Calculated properties

MoSeTe (R3m), sheet, 4 layers by PBE+D3(BJ) (remark: doubtful) -> workfunction 5.31 eV
Al4PAs3 (Cm), (010) slab, 6.0 Å film by HSE06@PBE -> calculated E_g 1.01 eV
1T-hafnium disulfide, nanosheet, 4 layers by SCAN -> E_vac − E_VBM 6.60 eV
rutile-type silica, (110) slab, 8.9 Å film by HSE06@PBE -> calculated E_g 5.68 eV; vs measured: bulk SiO2 (P42/mnm): optical gap = 8.75 eV (single crystal, 290 K, optical absorption threshold)
In2Bi (P-6m2), (11-20) slab, 10.9 Å film by PET-MAD-S 1.6 (machine-learned potential) -> γ_surf 0.29 J m-2
chromium silicon telluride (R-3), nanosheet, 1 layer by vdW-DF-cx -> net spin moment 0.60 Bohr magnetons per atom
Hf5CPN3 (Cm) by PBE -> density of states within about 0.4 eV of the Fermi energy 0.308 states/eV per atom, E_mix (ref. Hf5CN4 and Hf5CP4, both I4/m) 169.6 meV/atom
In3Al2As4P (Imm2) by SevenNet-0 (machine-learned potential) -> G_H 23.36 GPa, E_VRH 61.19 GPa, maximum zone-centre phonon frequency ω_max of the modelled cell 323.9 cm^-1, E_mix (ref. In3Al2As5 and In3Al2P5, both Imm2) 5.974 meV/atom, ν (Hill average) 0.310, Vickers hardness predicted by an empirical model 3.527 GPa
AlBP2 (C2/m) by PBEsol -> density of states within about 0.4 eV of the Fermi energy 0.096 states/eV per atom
Ga3AlAs2Sb2 (P3m1), Si_Sb (site 2 of 2), 1 in 8 by LDA -> a-axis length 4.082 Å, c lattice constant 13.57 Å, ⟨d_NN⟩ (dopant site, 4-fold coordination) 2.372 Å, relative variation of the volume per atom -2.068 %
zinc blende cadmium telluride (F-43m), (110) slab, 9.1 Å film by HSE06@PBE -> calculated E_g 2.14 eV; vs measured: bulk CdTe (zincblende, F-43m): band gap = 1.43 eV (298 K)
WVS4 (C2/m) by r²SCAN+D3(BJ)-ATM -> density of states within about 0.4 eV of the Fermi energy 0.409 states/eV per atom
manganese selenite (Pnma), (100) slab, 6.0 Å film by PET-OMat-S (machine-learned potential) (remark: not the ground state) -> γ_surf 0.46 J m-2
boron arsenide (Fmm2), nanosheet, 1 layer by PBE -> E_vac − E_CBM 4.17 eV
TiCoSi (Pnma), (001) slab, 3.4 Å film by PBE -> γ_surf 2.41 J m-2
ScZnInO4 (R3m), Ga_Zn, 1 in 4 by r²SCAN -> substitution energy 0.18 eV
chromium vanadate (I4_1md) by PBE -> V/N 9.9 Å3/atom; vs measured: CrVO4 (Cmcm): volume = 11.38 Å³/atom (diffraction)
RbLiO (P6_3/mmc), (11-20) slab, 5.1 Å film by LDA -> E_vac − E_VBM 2.95 eV
Yb4SeS3 (Pm-3m) by PET-OMat-S (machine-learned potential) -> formation energy from the elements -1.83 eV atom⁻¹
YAuH2O4 (Pm) by MACE-MPA-0 (machine-learned potential) (remark: doubtful: the cell and its end members may not have kept one structure) -> E_mix (ref. YHO2 and AuHO2, both Pmn21) 82.25 meV/atom
CaMgO4 (P21/c) by PBEsol -> a-axis length 5.110 Å, unit cell dimension b 5.020 Å, c lattice constant 5.170 Å, volumetric mass density 3.215 g/cc, ⟨d_NN⟩ 1.718 Å, lattice parameter β (conventional cell) 91.04 deg
epsilon-indium monoselenide by r²SCAN (remark: doubtful: it includes the strain energy of another functional's geometry) -> formation energy from the elements -0.67 eV atom⁻¹; vs measured: InSe (phase not stated): formation enthalpy = -28 kcal/mol (298 K)
yttrium oxyiodide (P4/nmm), nanosheet, 2 layers by PBE+D3(BJ) -> ⟨d_NN⟩ 2.614 Å, vertical distance between the top and bottom atoms 15.13 Å, average spacing between adjacent layers 9.132 Å
Sc2InN3 (C2/m) by LDA -> calculated E_g 0.74 eV
L12 Ni3Pd (Pm-3m), (111) surface, 4.2 Å film by r²SCAN -> workfunction 4.98 eV
2H-WSSe, neutral W_i, 24-atom cell, from the pure elements by PET-OMat-S (machine-learned potential) (remark: doubtful: it includes the strain energy of another functional's geometry) -> energy of formation 3.84 eV
cassiterite (tin dioxide), (100) slab, 12.1 Å film by r²SCAN (remark: doubtful: it includes the strain energy of another functional's geometry) -> γ_surf 1.47 J m-2
ReCoB (Pnma), (100) surface, 11.1 Å film by PBEsol -> calculated E_g 0.00 eV
jadeite (NaAlSi2O6) (C2/c) by PBE -> Al–neighbour distance averaged over the 6 closest atoms 1.951 Å
CsCl-type CsH (Pm-3m) by PBE0@PBE -> calculated largest spacing between adjacent energy levels near the Fermi level 4.213 eV, calculated E_gap (HOMO-LUMO) 4.213 eV; vs measured: CsH (Fm-3m): band gap = 4.4 eV (at zero pressure)
InSbSe3 (R3m) by PBE+D4 -> effective mass of electrons 0.19 mₑ
zinc silicate-II, Ga_Si, 1 in 4 by PBEsol (remark: doubtful) -> total spin moment m_s of the cell 0.999 μ_B